First-principles data

rutile MgF2, indium-on-magnesium substitution (InMg), on 1 of 8 sublattice sites | PBEsol (remark: doubtful: the moment doesn't fit the electron count, so bands are partly filled on this k-mesh) | total spin magnetic moment of the cell: 0.624 μB | max. atomic spin moment m_s: 0.279 μB
MnP-type PtGe, (001) slab, 6.2 Å thick film | LDA (remark: doubtful) | near-Fermi-level density of states (DOS, window half-width ≈ 0.2 eV): 0.520 states/eV per atom
ordered Mo0.5W0.5Se2 in P-6m2, No. 187, bismuth-on-selenium substitution (BiSe) (next to 3 Mo), on 1 of 16 sublattice sites | r2SCAN+rVV10 (remark: doubtful) | total spin magnetic moment of the cell: 0.911 μB
S1 Ti1 in P-6m2, No. 187 | GFN1-xTB (tight binding) | near-Fermi-level density of states (DOS, window half-width ≈ 0.4 eV): 2.526 states/eV per atom
Li1 Pd3 in Pm-3m, No. 221, (111) slab, 4.5 Å thick film | PET-OMat-S (machine-learned potential) | specific surface energy: 1.17 J/m^2
BaPbH6 in R-3m, (11-20) surface, 3.6 Å film | PBE+D3(BJ) | calculated energy gap: 1.00 eV
Ni in Fm-3m, (111) surface, 12.0 Å film | PBEsol | near-Fermi-level density of states (DOS, window half-width ≈ 0.2 eV): 1.757 states/eV per atom | spin polarisation in the vicinity of the Fermi level: -80.65 % | max. atomic spin moment m_s: 0.648 μB
ordered Pt2Ge0.5Si0.5 in C2/m, No. 12, neutral antisite germanium on the silicon sublattice (GeSi), supercell size: 24 atoms, reference: pure elements | vdW-DF-C09 (remark: doubtful: it includes the strain energy of another functional's geometry) | ΔE_f: 1.27 eV
Ir1 Mo6 Pt1 in Pm-3, No. 200, silver-on-platinum substitution (AgPt), on 1 of 4 sublattice sites | PBEsol | near-Fermi-level density of states (DOS, window half-width ≈ 0.4 eV): 1.034 states/eV per atom
As4 Ga3 In3 P2 in P2, No. 3, nitrogen-on-phosphorus substitution (NP), on 1 of 4 sublattice sites | PBE | energy of substitution: 1.46 eV
L11 NiCu in R-3m, No. 166, neutral nickel vacancy (VNi), 32-atom simulation cell | PBEsol (remark: doubtful) | near-Fermi-level density of states (DOS, window half-width ≈ 0.4 eV): 0.924 states/eV per atom | spin polarisation in the vicinity of the Fermi level: -17.99 % | total spin magnetic moment of the cell: 2.602 μB
O8 Pt1 Ru3 in Cmmm, No. 65, nitrogen-on-oxygen substitution (NO) (site 2 of 3), 6.25% N-doped | PBEsol (remark: doubtful: the average over energy may be far from the value at the Fermi level itself, and can even change the other way) | near-Fermi-level density of states (DOS, window half-width ≈ 0.4 eV): 0.520 states/eV per atom
TiSi, (010) film, about 12 Å thick, with V for the outermost Ti | PBE | near-Fermi-level density of states (DOS, window half-width ≈ 0.2 eV): 0.798 states/eV per atom
As1 B1 In1 N1 in R3m, No. 160, (11-20) slab, 6.9 Å thick film | PBEsol | mean nearest-neighbour (NN) spacing: 1.774 Å | film thickness (nucleus to nucleus): 5.552 Å | shortest interatomic distance d_min: 1.391 Å
C6 Hf2 Si3 Ti1 in P31m, No. 157 | PW91 (remark: doubtful: it includes the strain energy of another functional's geometry) | formation energy from the elements: -0.14 eV per atom
B2 FeCo | PBEsol | total magnetic moment per atom: 2.25 μ_B/atom [measured: saturation moment per atom = 2.5 μB (ordered CsCl type, 298 K, atomically ordered, approximate value)]
Co1 Ni1 Pd1 Pt1 in P4mm, No. 99 | PET-OMat-S (machine-learned potential) | elastic stiffness c44: 106.4 GPa | Poisson's ratio (Voigt–Reuss–Hill average): 0.289 | polycrystalline longitudinal elastic wave velocity v_l: 4.641 km/s | aggregate shear-wave velocity V_S: 2.527 km/s | elastic Debye temperature θ_D: 354.2 K
ordered Mg0.5Zn0.5O in Pmn21, No. 31, aluminum-on-magnesium substitution (AlMg), (001) biaxial strain ε = +2% ({0001} in hexagonal indices), 25% Al substitution | PBE+D4 | calculated largest gap near E_F: 1.510 eV | calculated energy gap between occupied and unoccupied states: 0.000 eV [measured: Mg0.5Zn0.5O (alloy, P63mc): band gap = 4.5 eV (film)]
Ga2 In1 N3 in P3m1, No. 156, neutral nitrogen vacancy (VN) (site 2 of 6), supercell size: 36 atoms, reference: pure elements | PBE (remark: doubtful: it includes the strain energy of another functional's geometry) | ΔE_f: 3.19 eV
Ag in Fm-3m, (111) surface, 9.6 Å film | PET-OMAD-S (machine-learned potential) | specific surface energy: 0.99 J/m^2 [measured: Ag (Fm-3m): mean surface energy = 1.14 J/m²]
Hf3 O2 Sn1 Zr2 in C2, No. 5 | SCAN (remark: doubtful: it includes the strain energy of another functional's geometry) | E_mix (ref. Hf3Zr3O2 and Hf3Sn3O2, both P321): -10.51 meV atom⁻¹
Ga2 Se3 in R-3c, No. 167 | MS2 (remark: doubtful: it includes the strain energy of another functional's geometry) | formation energy from the elements: -0.44 eV per atom [measured: Ga2 Se3 (phase not stated): formation enthalpy = -406 kJ/mol (298 K, emf cell)]
Al3 As3 Ga2 Sb2 in R3m, No. 160, (11-20) slab, 6.2 Å thick film | PET-OMat-S (machine-learned potential) | specific surface energy: 0.55 J/m^2
Mo3 S6 Se2 W1 in P3m1, No. 156, arsenic-on-sulfur substitution (AsS) (site 4 of 6), on 1 of 18 sublattice sites | LDA (remark: doubtful) | total spin magnetic moment of the cell: 0.004 μB | max. atomic spin moment m_s: 0.001 μB
Bi1 Te1 in P-3m1, No. 164, neutral interstitial carbon atom (C_{i}), Bi-rich case, periodic cell with 36 atoms | PBE+D3(BJ) | ΔE_f: 4.80 eV
In4 Pb1 Sn3 in I-42m, No. 121, arsenic-on-lead substitution (AsPb), on 1 of 4 sublattice sites | LDA (remark: doubtful: it includes the strain energy of another functional's geometry) | energy of substitution: -0.26 eV
Mo1 Nb1 Se4 in P-6m2, No. 187, neutral interstitial oxygen atom (O_{i}), 24-atom simulation cell | SCAN | near-Fermi-level density of states (DOS, window half-width ≈ 0.4 eV): 0.227 states/eV per atom
Ge1 O12 Si2 Sn3 in P2, No. 3 | MACE-MPA-0 (machine-learned potential) | formation energy from the elements: -2.03 eV per atom
Sb2S3 in Pnma, sheet, 2 layers | LDA | ionisation energy: 5.56 eV
GeSnO4 in P21/c | SevenNet-0+D3(BJ) (machine-learned potential) | cell volume per atom: 10.9 Å3/atom
N2 Ta1 W1 in P-6m2, No. 187, (11-20) slab, 8.7 Å thick film | rev-vdW-DF2 | near-Fermi-level density of states (DOS, window half-width ≈ 0.2 eV): 0.339 states/eV per atom
Al3 As2 Ga3 P4 in Cm, No. 8 | PBEsol | hole eff. mass (directional harmonic avg.): 0.218 mₑ | E_mix (ref. AlGaAs2 and AlGaP2, both Cm): 1.783 meV atom⁻¹